Calculated properties

When orthorhombic TiSnSi₂O₈ (Immm, #71) is calculated with MACE-MPA-0 (machine-learned potential) (remark: without LO-TO splitting), the highest zone-center phonon frequency is 843 cm-1.
We ran PET-OMat-S (machine-learned potential) on SnWTe8 (P422) (remark: without LO-TO splitting) and found that its highest zone-center phonon frequency is 159 cm-1.
We ran PBE on fluorite-type MgF₂ (-2% [110] uniaxial strain) (remark: without LO-TO splitting) and found that its highest zone-center phonon frequency is 388 cm-1. Experimentally, unstrained MgF2 (P42/mnm) has a highest zone-centre phonon of 515 cm⁻¹ (polarized Raman scattering at room temperature).
When rhombohedral GaAlSb₂ (R3m, #160) (uniaxially strained by -2.25% along [0001], zero transverse strain) is calculated with SevenNet-l3i5 (machine-learned potential) (remark: without LO-TO splitting), the highest zone-center phonon frequency is 277 cm-1.
We ran PBE on trigonal AlB₂P₂Sb (P3m1, #156) (remark: without LO-TO splitting) and found that its highest zone-center phonon frequency is 693 cm-1.
When rhombohedral RbLaS₂ (R3̄m, #166) (+1.6% [0001] uniaxial strain) is calculated with PBEsol (remark: without LO-TO splitting), the highest zone-center phonon frequency is 238 cm-1.
We ran GFN1-xTB (tight binding) on trigonal Cu₂ClBr (P3m1, #156) (remark: without LO-TO splitting) and found that its highest zone-center phonon frequency is 238 cm-1.
We ran PBE+D3(BJ) on rhombohedral SbBiSe₂Te (R3m, #160) (remark: without LO-TO splitting) and found that its highest zone-center phonon frequency is 177 cm-1. In the lab, it shows a highest zone-centre phonon of 186.6 cm⁻¹ (5 K, polarised Raman scattering).
When GeSiO4 (I-4) (+2.25% biaxial strain in the (001) plane) is calculated with PBE (remark: without LO-TO splitting), the highest zone-center phonon frequency is 988 cm-1.
We ran MACE-MPA-0 (machine-learned potential) on tetragonal Cs₂BrI (P4/mmm, #123) (remark: without LO-TO splitting) and found that its highest zone-center phonon frequency is 83 cm-1.
We ran PET-OMat-S (machine-learned potential) on rhombohedral Hg₂Cd₅S₆Te (R3m, #160) (remark: without LO-TO splitting) and found that its highest zone-center phonon frequency is 280 cm-1.
We ran PBEsol on tetragonal In₂PAs (P4̄m2, #115) (+4.5% shear deformation between [001] and [100]) (remark: without LO-TO splitting) and found that its highest zone-center phonon frequency is 299 cm-1.
When rhombohedral LiFe₆Ge₃Si (R3m, #160) is calculated with MACE-MPA-0 (machine-learned potential) (remark: without LO-TO splitting), the highest zone-center phonon frequency is 462 cm-1.
When trigonal BiScO₃ (P3m1, #156) is calculated with SevenNet-0 (machine-learned potential) (remark: without LO-TO splitting), the highest zone-center phonon frequency is 562 cm-1.
When rhombohedral CdZnSeTe (R3m, #160) ((0001) biaxial strain, ε = +0.8%) is calculated with Stillinger-Weber (force field) (remark: without LO-TO splitting), the highest zone-center phonon frequency is 295 cm-1.
We ran PBE on orthorhombic Sr₂PdO₃ (Immm, #71) ((100) biaxial strain, ε = +0.75%) (remark: without LO-TO splitting) and found that its highest zone-center phonon frequency is 565 cm-1.
We ran PET-OMAD-S (machine-learned potential) on monoclinic SnGe₃S₄ (C2/m, #12) (remark: without LO-TO splitting) and found that its highest zone-center phonon frequency is 237 cm-1.
When monoclinic ScGaAl₂N₄ (Pm, #6) ((001) biaxial strain, ε = +0.8%) is calculated with PBE (remark: without LO-TO splitting), the highest zone-center phonon frequency is 687 cm-1.
When cubic ThO₂ ((001) biaxial strain, ε = -2%) is calculated with PBEsol (remark: without LO-TO splitting), the highest zone-center phonon frequency is 483 cm-1. Experimentally, unstrained ThO2 (Fm-3m) has a highest zone-centre phonon of 465.7 cm⁻¹ (Raman).
We ran PET-OMat-S (machine-learned potential) on orthorhombic ZrPdSi₂ (Pmn2₁, #31) (remark: without LO-TO splitting) and found that its highest zone-center phonon frequency is 349 cm-1.
We ran SevenNet-l3i5 (machine-learned potential) on monoclinic HfSiN₂O (Cc, #9) (remark: without LO-TO splitting) and found that its highest zone-center phonon frequency is 946 cm-1.
When Pb3GeSn2 (Imm2) is calculated with SevenNet-0 (machine-learned potential) (remark: doubtful: it relaxed to a cell whose proportions differ from the given one's by over 8%; without LO-TO splitting), the highest zone-center phonon frequency is 183 cm-1.
We ran Tersoff (force field) on orthorhombic SiGe (Ama2, #40) (remark: without LO-TO splitting) and found that its highest zone-center phonon frequency is 497 cm-1. Experiment gives Si0.5Ge0.5 (diamond-type random alloy, Fd-3m) a highest zone-centre phonon of 490 cm⁻¹ (film, 300 K, Raman scattering).
When tetragonal MnSi₂ (I4/mmm, #139) is calculated with SevenNet-l3i5 (machine-learned potential) (remark: doubtful: it relaxed to a cell whose proportions differ from the given one's by over 8%; without LO-TO splitting), the highest zone-center phonon frequency is 513 cm-1.
We ran SevenNet-l3i5 (machine-learned potential) on tetragonal Hf₂SnSiO₈ (I4̄m2, #119) (remark: without LO-TO splitting) and found that its highest zone-center phonon frequency is 912 cm-1.
We ran PBEsol on Sr2TiSnO6 (Fm-3m) (remark: without LO-TO splitting) and found that its highest zone-center phonon frequency is 822 cm-1.
When rhombohedral Ag₂AlBZrO₆ (R3m, #160) (cell parameters taken from K₂AlBZrO₆) is calculated with PBE (remark: without LO-TO splitting), the highest zone-center phonon frequency is 1091 cm-1.
We ran SevenNet-l3i5 (machine-learned potential) on MgCdZnTe3 (P3m1) (remark: without LO-TO splitting) and found that its highest zone-center phonon frequency is 243 cm-1.
We ran rigid-ion Morse (force field) on α-LiAlO₂ (biaxially strained by +2% in the (0001) plane, cell otherwise fixed) (remark: without LO-TO splitting) and found that its highest zone-center phonon frequency is 816 cm-1.
When Al3BN2As2 (Pmm2) is calculated with PBE (remark: without LO-TO splitting), the highest zone-center phonon frequency is 715 cm-1.
When 2H-WSe2 (P63/mmc) is calculated with LDA (remark: without LO-TO splitting), the highest zone-center phonon frequency is 307 cm-1. When it is measured, the highest zone-centre phonon is 310 cm⁻¹ (resonant Raman scattering).
When trigonal PbHg₃Zn₂S₆ (P3m1, #156) is calculated with PET-MAD-S 1.6 (machine-learned potential) (remark: without LO-TO splitting), the highest zone-center phonon frequency is 322 cm-1.